Simulation summary

At the DFT (PBEsol) level, β-nickel monoaluminide shows a lattice parameter a of 2.863 Å, a mass density of 6.065 g/cc, a mean nearest-neighbor separation of 2.479 Å and a shortest interatomic distance of 2.479 Å. Experimentally, NiAl (Pm-3m) has a = 2.89 Å (β, CsCl type, 298 K) and a density of 5.86 g/cm³.
According to DFT (PBEsol), silver at the cadmium position (site 3 of 4) in MgCd4ZnS6 (space group P3m1) (1 in 16) has a lattice parameter a of 4.031 Å, a unit-cell edge length c of 19.92 Å, an average of the 4 shortest interatomic distances from the doping site of 2.469 Å and a per-atom volume change ΔV/V0 of -0.517 %.
At the DFT (r2SCAN) level, MgZnO2 (space group R-3m) shows a lattice parameter a of 2.997 Å, a unit-cell edge length c of 29.33 Å, a mass density of 5.313 g/cc, a mean nearest-neighbor separation of 2.111 Å and a shortest interatomic distance of 2.097 Å.
According to DFT (r2SCAN), germanium at the phosphorus position in Al4PAs3 (space group R3m) (1 in 4) has a lattice parameter a of 3.986 Å, a unit-cell edge length c of 39.23 Å, an average of the 4 shortest interatomic distances from the doping site of 2.464 Å and a per-atom volume change ΔV/V0 of 1.059 %.
According to DFT (r2SCAN), tin at the gallium position in luzonite-type InGa3As4 (1 in 12) has a lattice parameter a of 5.827 Å, an average of the 4 shortest interatomic distances from the doping site of 2.662 Å and a per-atom volume change ΔV/V0 of 2.517 %.
According to DFT (PBEsol), GeTi3O8 (space group R3m) has a lattice parameter a of 5.828 Å, a unit-cell edge length c of 28.65 Å, a mass density of 2.035 g/cc, a mean nearest-neighbor separation of 1.776 Å and a mean bond length at the Ti site for 4-fold coordination of 1.801 Å.
According to DFT (PBEsol), Co2NiAl (space group I4/mmm) has a lattice parameter a of 3.518 Å, a unit-cell edge length c of 7.070 Å, a mass density of 7.725 g/cc, a mean nearest-neighbor separation of 2.488 Å and a shortest interatomic distance of 2.488 Å.
According to DFT (PBEsol), N substituting for C in Pb2CGe (space group R3m) (25% N) has a lattice parameter a of 4.071 Å, a unit-cell edge length c of 20.83 Å, an average of the 4 shortest interatomic distances from the doping site of 2.397 Å and a per-atom volume change ΔV/V0 of 0.604 %.
According to DFT (PBE), Hg2SnSe4 (space group C2) has a lattice parameter a of 8.386 Å, a cell parameter along the b axis of 11.97 Å, a unit-cell edge length c of 5.929 Å, a mass density of 6.589 g/cc, a mean nearest-neighbor separation of 2.628 Å and a mean bond length at the Sn site for 4-fold coordination of 2.591 Å. In experiments on Hg2SnSe4 (thiogallate (defect chalcopyrite), I-4), the density is 7.13 g/cm³ (calculated from lattice parameters, X-ray).
At the DFT (PBEsol) level, silver at the cadmium position in SrCd2PAs (space group P4mm) (25% Ag) shows a lattice parameter a of 4.289 Å, a unit-cell edge length c of 7.160 Å, an average of the 8 shortest interatomic distances from the doping site of 2.853 Å and a per-atom volume change ΔV/V0 of -2.583 %.
According to DFT (PBEsol), fcc La (space group Fm-3m) has a lattice parameter a of 5.151 Å, a mass density of 6.750 g/cc, a mean nearest-neighbor separation of 3.642 Å and a mean bond length at the La site for 12-fold coordination of 3.642 Å. Experiment gives it a = 5.296 Å (β, fcc) and a density of 6.15 g/cm³ (fcc, 293 K).
According to DFT-LDA, silicon at the indium position in Sc5InN6 (space group P-3m1) (1 in 4) has a lattice parameter a of 3.145 Å, a unit-cell edge length c of 15.30 Å, an average of the 6 shortest interatomic distances from the doping site of 2.025 Å and a per-atom volume change ΔV/V0 of -1.999 %.
According to DFT (PBEsol), BiRuO3 (space group R3c) has a lattice parameter a of 5.735 Å and a unit-cell edge length c of 12.41 Å.
According to DFT-LDA, bismuth at the germanium position (next to 2 C) in Ge3Si2C (space group Imm2) (6.67% Bi) has a lattice parameter a of 3.733 Å, a cell parameter along the b axis of 10.93 Å, a unit-cell edge length c of 5.172 Å, an average of the 2 shortest interatomic distances from the doping site of 2.527 Å and a per-atom volume change ΔV/V0 of 2.750 %.
According to DFT (r2SCAN), germanium at the silicon position (site 1 of 2) in Sr3LaSi8 (space group R32) (1 in 16) has a lattice parameter a of 9.244 Å, a unit-cell edge length c of 11.32 Å, an average of the 3 shortest interatomic distances from the doping site of 2.463 Å and a per-atom volume change ΔV/V0 of 0.613 %.
According to DFT (r2SCAN), antimony at the phosphorus position in lithium hexafluorophosphate (LiPF6) (space group R-3) (1 in 4) has a lattice parameter a of 4.859 Å, a unit-cell edge length c of 12.92 Å, an average of the 6 shortest interatomic distances from the doping site of 1.886 Å and a per-atom volume change ΔV/V0 of 5.890 %.
According to r2SCAN+D3(BJ), monoclinic germanium monoarsenide has a lattice parameter a of 15.81 Å, a cell parameter along the b axis of 3.790 Å, a unit-cell edge length c of 9.564 Å, a mass density of 5.251 g/cc, a mean nearest-neighbor separation of 2.448 Å and an angle β between the conventional lattice vectors a and c of 102.4 degrees. Experiment gives GeAs (C2/m) a density of 5.37 g/cm³ (SiAs type, directly measured density).
According to DFT (PBE), Cl substituting for I in LiI (space group P63mc) (1 in 18) has a lattice parameter a of 4.538 Å, a unit-cell edge length c of 7.352 Å, an average of the 4 shortest interatomic distances from the doping site of 2.462 Å and a per-atom volume change ΔV/V0 of -2.397 %.
At the DFT (PBE) level, CsCl-type CoFe shows a lattice parameter a of 2.841 Å, a mass density of 8.315 g/cc, a mean nearest-neighbor separation of 2.460 Å and a mean bond length at the Fe site for 8-fold coordination of 2.460 Å. Measurements on CoFe (Pm-3m) find a = 2.86 Å (wairauite) and a density of 8.23 g/cm³ (wairauite, calculated from X-ray cell).
According to DFT (PBE), Zr2BC (space group R-3m) has a lattice parameter a of 3.358 Å and a unit-cell edge length c of 16.94 Å.
At the r2SCAN+D3(BJ) level, iodine at the selenium position (site 2 of 3) in ZrPt2Se6 (space group P-3m1) (1 in 24) shows a lattice parameter a of 3.747 Å, a unit-cell edge length c of 16.90 Å, an average of the 3 shortest interatomic distances from the doping site of 2.736 Å and a per-atom volume change ΔV/V0 of 1.564 %.
According to DFT (PBE), zirconium at the titanium position (site 3 of 3) in Ba2SrTi3O9 (space group Cm) (1 in 6) has a lattice parameter a of 9.966 Å, a cell parameter along the b axis of 5.707 Å, a unit-cell edge length c of 7.006 Å, an average of the 3 shortest interatomic distances from the doping site of 2.051 Å and a per-atom volume change ΔV/V0 of 2.093 %.
At the DFT (PBEsol) level, umangite (Cu3Se2) shows a lattice parameter a of 6.249 Å, a unit-cell edge length c of 4.342 Å, a mass density of 6.826 g/cc, a mean nearest-neighbor separation of 2.423 Å and a shortest interatomic distance of 2.402 Å. In the lab, it shows a = 6.402, c = 4.276 Å (umangite, tetragonal) and a density of 6.604 g/cm³ (umangite, X-ray density).
At the DFT (PBE) level, Cd3SSeTe (space group Imm2) shows a lattice parameter a of 4.417 Å, a cell parameter along the b axis of 4.418 Å, a unit-cell edge length c of 18.59 Å, a mass density of 5.271 g/cc, a mean nearest-neighbor separation of 2.665 Å and a shortest interatomic distance of 2.599 Å.
According to DFT (PBE), Pt3PdBi8 (space group R-3) has a lattice parameter a of 9.675 Å, a unit-cell edge length c of 11.75 Å, a mass density of 12.36 g/cc, a mean nearest-neighbor separation of 2.812 Å and a shortest interatomic distance of 2.808 Å.
According to DFT (PBEsol), bismuth at the magnesium position (site 1 of 2) in Mg3Zn2O5 (space group I4/mmm) (1 in 15) has a lattice parameter a of 3.022 Å, a unit-cell edge length c of 21.83 Å, an average of the 6 shortest interatomic distances from the doping site of 2.313 Å and a per-atom volume change ΔV/V0 of 4.874 %.
According to PBE+D3(BJ), NbS2Cl2 (space group C2/m) has a lattice parameter a of 6.202 Å, a cell parameter along the b axis of 11.06 Å, a unit-cell edge length c of 6.575 Å, a mass density of 3.593 g/cc, a mean nearest-neighbor separation of 2.327 Å and an angle β between the conventional lattice vectors a and c of 110.9 degrees. When it is measured, a = 6.278, b = 11.091, c = 6.693 Å (crystal structure determination, on the paper's own axes) and the density is 3.45 g/cm³ (monoclinic, X-ray density).
According to DFT (PBEsol), PbSn4 (space group I-4m2) has a lattice parameter a of 4.682 Å, a unit-cell edge length c of 33.08 Å, a mass density of 6.248 g/cc, a mean nearest-neighbor separation of 2.856 Å and a shortest interatomic distance of 2.844 Å.
At the DFT (PBEsol) level, Ni2CuAl (space group Pmm2) shows a lattice parameter a of 2.608 Å, a cell parameter along the b axis of 3.463 Å, a unit-cell edge length c of 5.034 Å, a mass density of 7.593 g/cc, a mean nearest-neighbor separation of 2.474 Å and a shortest interatomic distance of 2.472 Å.
At the PBE+D3(BJ) level, WMoS4 (space group R3m) shows a lattice parameter a of 3.154 Å and a unit-cell edge length c of 36.05 Å.
According to DFT (r2SCAN), aluminum at the silicon position in GeSiO4 (space group Cmmm) (1 in 8) has a lattice parameter a of 6.074 Å, a cell parameter along the b axis of 6.114 Å, a unit-cell edge length c of 2.781 Å, an average of the 6 shortest interatomic distances from the doping site of 1.877 Å and a per-atom volume change ΔV/V0 of 0.941 %.
At the DFT (PBE) level, iodine at the bromine position in Cs2ClBr (space group R-3m) (1 in 7) shows a lattice parameter a of 5.133 Å, a unit-cell edge length c of 25.22 Å, an average of the 6 shortest interatomic distances from the doping site of 3.798 Å and a per-atom volume change ΔV/V0 of 1.407 %.